As measured, InP (zincblende, F-43m) has an electron affinity of 4.38 eV. Calculations on a (10-10)-oriented surface of wurtzite InP (P6_3mc) (7.2 Å film) with r²SCAN yield an electron affinity of 3.83 eV.

With GGA-PBEsol, we obtain for tetragonal Cd2SO (P4/mmm) (remark: doubtful) a density of states within about 0.4 eV of the Fermi level of 0.033 states/eV per atom.

Calculations on a (11-20)-oriented surface of trigonal Si2CGe (P3m1) (6.9 Å film) with GGA-PBE yield an ionization energy of 4.58 eV.

With LDA, we obtain for Al_Ge in monoclinic GeSi2O6 (C2) (1 in 4) a calculated widest gap near the Fermi level of 5.170 eV and a calculated gap between filled and empty levels of 0.000 eV.

As measured, SiO2 (amorphous) has an electron affinity of 0.9 eV (300 K, approximate). Calculations on a (100)-oriented surface of stishovite (SiO2) (6.4 Å film) with GGA-PBEsol yield an electron affinity of 4.19 eV.

Calculations on a (110)-oriented surface of orthorhombic Ru2PtNi (Pmmm) (6.5 Å film) with optB88-vdW yield a surface energy of 2.25 J/m2.

With GGA-PBE, we obtain for orthorhombic WGeSi (Cmmm) a lattice constant a of 4.654 Å, a lattice constant b of 8.075 Å, a lattice constant c of 4.649 Å, a density of 10.82 g/cm³, a mean distance to the nearest neighbour of 2.651 Å and a shortest distance between two atoms of 2.604 Å.

With LAK, we obtain for Mo_S× (next to 3 Mo) in hexagonal TaMoS4 (P-6m2) (24-atom cell) a density of states within about 0.4 eV of the Fermi level of 0.334 states/eV per atom.